DFT results

At the r2SCAN meta-GGA level, trigonal In₃Al₂GaSb₆ in P31m shows an average volume per atom of 32 Å³/atom.

At the vdW-DF3-opt1 level, RhPdO₂ delafossite shows an average volume per atom of 12 Å³/atom.

At the DFT (PBEsol) level, L12 CrPt₃ in Pm-3m ((110) biaxial strain, ε = +2.25%) shows an average volume per atom of 15 Å³/atom. As measured, unstrained CrPt3 (Pm-3m) has a volume of 14.52 Å³/atom (diffraction).

At the r2SCAN+D3(BJ) level, orthorhombic In₃Al₂As₂Sb₃ in Imm2 shows an average volume per atom of 30 Å³/atom.

At the PET-MAD-S 1.6 (machine-learned potential) level, orthorhombic KLi₂F₃ in Immm ((010) biaxial strain, ε = +1.6%) shows an average volume per atom of 12 Å³/atom.

According to PET-MAD-S 1.6 (machine-learned potential), tetragonal Al₄NP₂Bi in P-4m2 has an average volume per atom of 20 Å³/atom.

According to SG4, trigonal CsAlBiH in P3m1 has an average volume per atom of 29 Å³/atom.

According to DFT (PBEsol), trigonal SrGdZn₂Ga₂ in P-3m1 has an average volume per atom of 22 Å³/atom.